Crystal  Symmetry  Case  Functional  Remark  Result  observed
monoclinic sulfur (S)  C2/m  -  DFT (r2SCAN)  doubtful: it includes the strain energy of another functional's geometry  energy difference ΔE with respect to the P3221 phase 572.1 meV/atom  -
orthorhombic RbFeZr2O6  Amm2  -  DFT (PBEsol)  not the ground state  volumetric mass density 4.941 g/cm^3; ⟨dNN⟩ 2.072 angstrom; lattice constant a 8.157 angstrom; lattice constant b 5.708 angstrom; c-axis lattice parameter 6.060 angstrom; mean distance between the rubidium site and the 7 closest atoms 2.941 angstrom  -
orthorhombic Sc2InAl3N6  Amm2  under biaxial strain of +2% in the (001) plane  DFT (PBE)  -  calculated Eg^dir 0.943 eV  -
zinc blende gallium antimonide  -  -  MS2  without LO-TO splitting  maximum zone-center phonon frequency (no LO-TO splitting) 227 cm^-1  highest zone-centre phonon 226 cm⁻¹ (by Raman scattering, on a bulk sample)
tetragonal K2IrMoO6  P4/mmm  -  DFT (r2SCAN)  -  magnetic moment per atom 0.10 μ_B/atom  -
8H-zinc sulphide  P6_3mc  uniaxially strained by -1.5% along [0001]  DFT (PBE)  -  calculated Eg^dir 2.026 eV  unstrained ZnS (8H, P63mc): band gap 3.83 eV
rock-salt ZrN  Fm-3m  -  vdW-DF  doubtful: it includes the strain energy of another functional's geometry  ΔHf -1.92 eV atom⁻¹  formation enthalpy -365.3 kJ/mol (298 K, NIST-JANAF thermochemical tables)
As2Sb2SeS3Te2  -  2D form  DFT (PBE)  doubtful  EA 4.88 eV  -
monoclinic AlIn3N2As2  Pm  uniaxially strained by -1.5% along [100]  PET-OMat-S (machine-learned potential)  -  volume 19.6 Å3/atom  -
tetragonal Zn4ZrSb2As2  P4/mmm  -  DFT (PBEsol)  -  volumetric mass density 6.324 g/cm^3; ⟨dNN⟩ 2.649 angstrom; lattice constant a 3.933 angstrom; c-axis lattice parameter 12.66 angstrom; mean distance between the antimony site and the 4 closest atoms 2.624 angstrom  -
tetragonal SnGeO2  P4/nmm  under biaxial strain of -1.5% in the (001) plane  rVV10  -  strain energy per atom 4.547 meV/atom; average in-plane stress (tensile positive) -2.908 GPa  -
rhombohedral GaAlO3  R-3  uniaxially strained by -2% along [11-20]  DFT (PBE)  -  lattice constant a 4.927 angstrom; c-axis lattice parameter 13.44 angstrom; volumetric mass density 5.174 g/cm^3; ⟨dNN⟩ 1.884 angstrom; smallest first-neighbour distance of aluminum 1.867 angstrom; maximum distance from Al to its first-shell neighbors 1.985 angstrom  -
Ge2PBr  -  2D form  DFT (PBEsol)  -  me* 0.18 m₀  -
hexagonal zinc oxide (ZnO)  P6_3mc  -  rigid-ion Morse (force field)  -  volume 11.7 Å3/atom  -
monoclinic Y4AsO4Cl  P2/m  +1% uniaxial deformation along [010], cell otherwise fixed  DFT (r2SCAN)  -  me* 0.72 m₀  -
tetragonal Ca2LaTaO6  I4/m  -  DFT (PBEsol)  doubtful  me* 0.45 m₀  -